Q: What does r²SCAN give for IrAsTe [P2_1/c]?
A: The effective mass of electrons is 0.47 m₀.

Task: estimate the r²SCAN result for Na2CaPaF8 [I-4m2].
Answer: magnetic moment 0.1 μB per atom

Task: estimate the r²SCAN result for La4P3O4 [Amm2].
Answer: average volume of lanthanum atoms by Bader partitioning 20.5 Å3, average volume of phosphorus atoms by Bader partitioning 29.7 Å3 and average volume of oxygen atoms by Bader partitioning 13.9 Å3

Task: estimate the r2SCAN+rVV10 result for Cs3NdTm2Se6 [C2/m].
Answer: average volume of cesium atoms by Bader partitioning 36.7 Å3, average volume of neodymium atoms by Bader partitioning 20.0 Å3, average volume of thulium atoms by Bader partitioning 15.5 Å3 and average volume of selenium atoms by Bader partitioning 37.1 Å3

Task: estimate the r²SCAN result for Mn2CrGa [Fm-3m].
Answer: Mn–Cr nearest-neighbor distance 2.66 Å and Mn–Ga nearest-neighbor distance 2.66 Å

Task: estimate the r²SCAN result for Zr5TaGe4 [P4/m].
Answer: n(Ge 4p) per atom summed over filled states 3.0 and occupied Ge 4p band centre relative to EF -3.09 eV

Q: What does r²SCAN give for BaSr4Ni [C2/c]?
A: The C11 is 18.8 GPa, the C12 is 3.9 GPa, the C13 is 11.2 GPa, the C22 is 24.8 GPa, the C23 is 9.0 GPa and the C33 is 23.3 GPa.

Task: estimate the r²SCAN result for Ba2Rh4Sn3Sb [P-4m2].
Answer: magnetic moment 0.0 μB per atom

Q: What does r2SCAN+U+rVV10 give for Bi2CuF12 [P-1]?
A: The calculated band gap is 2.1 eV.

Task: estimate the r2SCAN+rVV10 result for cubic antiperovskite Sr3SiO.
Answer: Pugh's ratio B/G 1.25, speed of longitudinal sound waves 5.27 km/s, S-wave velocity VS 3.28 km/s, average sound velocity 3.62 km/s, TD 367 K and minimum lattice thermal conductivity 0.77 W m⁻¹ K⁻¹

In experiments on YNi(SO4)(OH)3 (Pnma), the volume is 10.02 Å³/atom (293 K, diffraction).
Q: What does r2SCAN+U give for YNi(SO4)(OH)3 [Pnma]?
A: The cell volume per atom is 10 Å³/atom.

Task: estimate the r²SCAN result for BaZn13 [Fm-3c].
Answer: cell volume per atom 16 Å³/atom

Task: estimate the r²SCAN result for EuY3(PO4)4 [Cm].
Answer: average volume of europium atoms by Bader partitioning 14.0 Å3, average volume of yttrium atoms by Bader partitioning 11.8 Å3, average volume of phosphorus atoms by Bader partitioning 2.7 Å3 and average volume of oxygen atoms by Bader partitioning 14.4 Å3

Q: What does r2SCAN+U give for MnSb3(PO4)4 [Pm]?
A: The incompressibility K is 27.5 GPa.

Q: What does r²SCAN give for Bi2MgSnO6 [P2_1/c]?
A: The n(Bi 6s) per atom summed over filled states is 1.8, the occupied Bi 6s band center relative to the valence band maximum is -8.29 eV, the n(Bi 6p) per atom summed over filled states is 1.3, the occupied Bi 6p band center relative to the valence band maximum is -3.79 eV, the n(Sn 5s) per atom summed over filled states is 0.6 and the occupied Sn 5s band center relative to the valence band maximum is -6.75 eV.

Task: estimate the r²SCAN result for LaCo4 [I4/mmm].
Answer: real part ε1 of the complex permittivity for 633 nm light -2.0 and imaginary part of the dielectric constant at a wavelength of 633 nm 19